{"formula": "GeSiO4", "sg": "C2", "case": "biaxially strained by +2.4% in the (001) plane", "xc": "PBE0@PBE", "calculated energy gap [eV]": 7.02}
{"formula": "PbTiO4", "sg": "Cmmm", "case": "+2.4% (001) biaxial strain, out-of-plane dimension fixed", "xc": "DFT-PBE", "calculated energy gap [eV]": 0.55}
{"formula": "GaAlN2", "sg": "Pmn2_1", "xc": "DFT-r2SCAN", "calculated energy gap [eV]": 3.45}
{"formula": "Sn7Ge", "sg": "P-43m", "xc": "DFT-r2SCAN", "calculated energy gap [eV]": 0.00}
{"formula": "Pb2BiNbO6", "sg": "Amm2", "xc": "r2SCAN+rVV10", "calculated energy gap [eV]": 1.85}
{"formula": "In3Ga4AlAs8", "sg": "Pm", "case": "on the lattice of In3Ga4AlP8", "xc": "HSE06+D3(BJ)-ATM", "calculated energy gap [eV]": 1.45}
{"formula": "MnS", "sg": "I-4m2", "case": "biaxially strained by +1% in the (001) plane", "xc": "DFT-PBE", "calculated energy gap [eV]": 1.21}
{"formula": "zinc-blende InP", "case": "biaxially strained by -1.5% in the (001) plane", "xc": "HSE06@PBE", "calculated energy gap [eV]": 1.15, "measured": "unstrained InP (F-43m): band gap = 1.41 eV"}
{"formula": "GaAl3AsSb3", "sg": "Cm", "case": "biaxially strained by +1% in the (100) plane", "xc": "HSE06@PBE", "calculated energy gap [eV]": 0.94}
{"formula": "NiAgCu", "sg": "I4mm", "case": "at 3 GPa", "xc": "DFT (LDA)", "calculated energy gap [eV]": 0.00}
{"formula": "Sb4Al2P3As3", "sg": "P3m1", "case": "at 1 GPa", "xc": "r2SCAN0", "calculated energy gap [eV]": 0.00}
{"formula": "WMoS2Se2", "sg": "Cm", "xc": "PBE+D3(BJ)", "calculated energy gap [eV]": 0.79, "measured": "WMoS2Se2 (alloy, P63/mmc): optical gap = 1.74 eV (nanostructure, UV-Vis absorbance)"}